First-principles data

Task: estimate the r2SCAN result for NbIr3 in Pm-3m.
Answer: bulk modulus K 339 GPa

Task: estimate the r2SCAN result for hexagonal-diamond Ge in P63/mmc (+2.4% uniaxial strain along [11-20]).
Answer: atomic volume 23 Å³ per atom
Measurements on unstrained Ge (Fd-3m) find a volume of 22.64 Å³/atom (298 K, diffraction).

Task: estimate the MACE-MPA-0 (machine-learned potential) result for MnBaS<sub>3</sub> in P6<sub>3</sub>/mmc.
Answer: bulk modulus K 46 GPa

Task: estimate the LDA result for ordered Ga<sub>0.75</sub>Al<sub>0.25</sub>N in P3m1.
Answer: hole eff. mass (directional harmonic avg.) 0.622 m_e

Task: estimate the LDA result for GaCuS<sub>2</sub> in Amm2 (remark: doubtful: it includes the strain energy of another functional's geometry).
Answer: E − E(I-42d ordering) 89.56 meV per atom

Task: estimate the PET-OMat-S (machine-learned potential) result for macedonite (TiPbO<sub>3</sub>) (+2% (001) biaxial strain) (remark: doubtful: it relaxed to a cell whose proportions differ from the given one's by over 8%).
Answer: elastic strain energy 5.206 meV per atom and average in-plane stress (tensile positive) 2.721 GPa

Q: What does LDA give for ordered MoSe<sub>0.5</sub>Te<sub>1.5</sub> in P-6m2 (remark: doubtful: it includes the strain energy of another functional's geometry)?
A: The formation energy from the elements is -0.3 eV per atom.

Q: What does PBE0@PBE give for orthorhombic PbF<sub>2</sub> (+2.4% (001) biaxial strain)?
A: The calculated bandgap energy is 6.3 eV.
In experiments on unstrained PbF2 (phase not stated), the band gap is 5.8 eV (300 K).